At the PBEsol level, lithium nitrate (LiNO3) (R-3c) ((0001) plane strained biaxially by +1.6%) shows a cell volume per atom of 9.7 Å³/atom.

In the lab, ZrAl3 (I4/mmm) shows a volume of 17.34 Å³/atom (diffraction). At the revTPSS level, cubic zirconium trialuminide shows a cell volume per atom of 16.9 Å³/atom.

Experiment gives Pd (Fm-3m) at ambient pressure a volume of 14.75 Å³/atom (diffraction). At the EAM (force field) level, fcc palladium (2 GPa) shows a cell volume per atom of 14.6 Å³/atom.

According to GFN1-xTB (tight binding), AlAs3Ga2 (P3m1) has a cell volume per atom of 23.2 Å³/atom.

In experiments on ZnSe (F-43m), the volume is 22.76 Å³/atom (diffraction). At the PBEsol level, zinc-blende ZnSe shows a cell volume per atom of 22.4 Å³/atom.

In the lab, BAs (F-43m) shows a volume of 13.63 Å³/atom (diffraction). At the PET-MAD-S 1.6 (machine-learned potential) level, cubic boron arsenide (F-43m) shows a cell volume per atom of 13.7 Å³/atom.

As measured, unstrained CdTe (F-43m) has a volume of 34.01 Å³/atom (diffraction). According to PBE, zinc-blende cadmium telluride (F-43m) (-3% strain applied along the [001] axis) has a cell volume per atom of 36.1 Å³/atom.

At the PET-OMAD-S (machine-learned potential) level, ordered AlSb0.5P0.5 (P3m1) shows a cell volume per atom of 24.5 Å³/atom.

At the MACE-MPA-0 (machine-learned potential) level, ordered W0.25Mo0.75N (P-6m2) shows a cell volume per atom of 9.9 Å³/atom.

According to LDA, AlAs2B (P-4m2) has a cell volume per atom of 17.6 Å³/atom.

As measured, unstrained BaTe (Fm-3m) has a volume of 42.62 Å³/atom (diffraction). At the PBE+D3(BJ) level, rock-salt barium telluride (+1.5% strain applied along the [001] axis) shows a cell volume per atom of 43.0 Å³/atom.

According to PBEsol, beta-MgPd3 (Pm-3m) has a cell volume per atom of 14.9 Å³/atom.

Measurements on AuScSi (P-6m2) find a volume of 17.42 Å³/atom (diffraction). According to r2SCAN, AuScSi (F-43m) has a cell volume per atom of 19.5 Å³/atom.

According to MACE-MPA-0 (machine-learned potential), CNbPTi (P4/mmm) has a cell volume per atom of 12.8 Å³/atom.

Experiment gives Cu2O (Pn-3m) a volume of 12.97 Å³/atom (diffraction). According to PET-OMat-S (machine-learned potential), cuprite copper(I) oxide has a cell volume per atom of 13.1 Å³/atom.

When Si (Fd-3m) is measured, the volume is 20.02 Å³/atom (diffraction). According to GFN1-xTB (tight binding), silicon-II has a cell volume per atom of 16.8 Å³/atom.